First-principles data

crystal & symmetry & system & theory & result & expt. \\
\hline
WCu$_{2}$S$_{2}$Se$_{2}$ & Fmm2, #42 & - & PBE+D3(BJ) & unit-cell edge length a 7.622 Å; lattice constant b 7.815 Å; unit-cell edge length c 10.18 Å; volumetric mass density 5.841 g cm⁻³; nearest-neighbor distance averaged over all atoms 2.298 Å; mean interlayer spacing ⟨d⟩ 5.087 Å & - \\
LiSbSe$_{2}$ & P2$_{1}$/m, #11 & - & PBE & unit-cell edge length a 5.796 Å; lattice constant b 5.746 Å; unit-cell edge length c 5.948 Å & - \\
SnAs & I4/mmm, #139 & - & PBE & unit-cell edge length a 4.103 Å; unit-cell edge length c 5.816 Å; volumetric mass density 6.568 g cm⁻³; nearest-neighbor distance averaged over all atoms 2.901 Å; mean separation ⟨d⟩ between arsenic and its 6 closest neighbors 2.904 Å & - \\
Li$_{2}$GeO$_{3}$ & Cmc2$_{1}$, #36 & - & r²SCAN & unit-cell edge length a 9.583 Å; lattice constant b 5.449 Å; unit-cell edge length c 4.852 Å; volumetric mass density 3.526 g cm⁻³; nearest-neighbor distance averaged over all atoms 1.802 Å; shortest interatomic contact 1.715 Å & a = 9.634, b = 5.481, c = 4.843 Å (diffraction, on the paper's own axes), density 3.53 g/cm³ (294 K) \\
TiTaRu2Al2 & Pmm2 & Co substituting for Ru (next to 4 Al and 4 Ti), 25% Co & PBEsol & unit-cell edge length a 3.099 Å; lattice constant b 4.278 Å; unit-cell edge length c 13.11 Å; average distance from the dopant site to its 8 nearest neighbors 2.567 Å; relative change in mean atomic volume -1.802 % & - \\
Ta$_{2}$Zr$_{3}$C$_{5}$ & R$\bar{3}$m, #166 & - & r²SCAN & unit-cell edge length a 3.250 Å; unit-cell edge length c 39.99 Å & - \\
ordered Ge$_{0.5}$Si$_{2.5}$N$_{4}$ & Pm, #6 & carbon-for-nitrogen substitution (site 5 of 8), 1 in 16 & PBEsol & unit-cell edge length a 7.710 Å; lattice constant b 2.957 Å; unit-cell edge length c 7.697 Å; average distance from the dopant site to its 3 nearest neighbors 1.821 Å; relative change in mean atomic volume 1.295 % & - \\
Ti4GeSi7 & C2 & Al substituting for Si (site 4 of 5), 14.3% Al & PBEsol & unit-cell edge length a 4.817 Å; lattice constant b 8.258 Å; unit-cell edge length c 8.620 Å; average distance from the dopant site to its 10 nearest neighbors 2.696 Å; relative change in mean atomic volume 2.148 % & - \\
In$_{2}$Sc$_{3}$Y$_{2}$N$_{7}$ & Imm2, #44 & zirconium-for-indium substitution (site 1 of 2), 1 in 4 & PBE & unit-cell edge length a 3.303 Å; lattice constant b 4.723 Å; unit-cell edge length c 23.00 Å; average distance from the dopant site to its 6 nearest neighbors 2.276 Å; relative change in mean atomic volume -0.547 % & - \\
InTe & P6$_{3}$/mmc, #194 & - & PBE+D3(BJ) & unit-cell edge length a 4.315 Å; unit-cell edge length c 17.58 Å; volumetric mass density 5.681 g cm⁻³; nearest-neighbor distance averaged over all atoms 2.824 Å; mean interlayer spacing ⟨d⟩ 8.790 Å & InTe (tetragonal, I4/mcm): density 6.29 g/cm³ \\
Ga$_{3}$AlAsP$_{3}$ & R3m, #160 & - & PBEsol & unit-cell edge length a 7.778 Å; unit-cell edge length c 9.522 Å & - \\
ordered Sn$_{0.4}$Si$_{0.1}$Ge$_{0.5}$ & Imm2, #44 & antimony-for-tin substitution (site 2 of 4), 12.5% Sb & r²SCAN & unit-cell edge length a 4.292 Å; lattice constant b 4.271 Å; unit-cell edge length c 30.01 Å; average distance from the dopant site to its 4 nearest neighbors 2.666 Å; relative change in mean atomic volume 0.903 % & - \\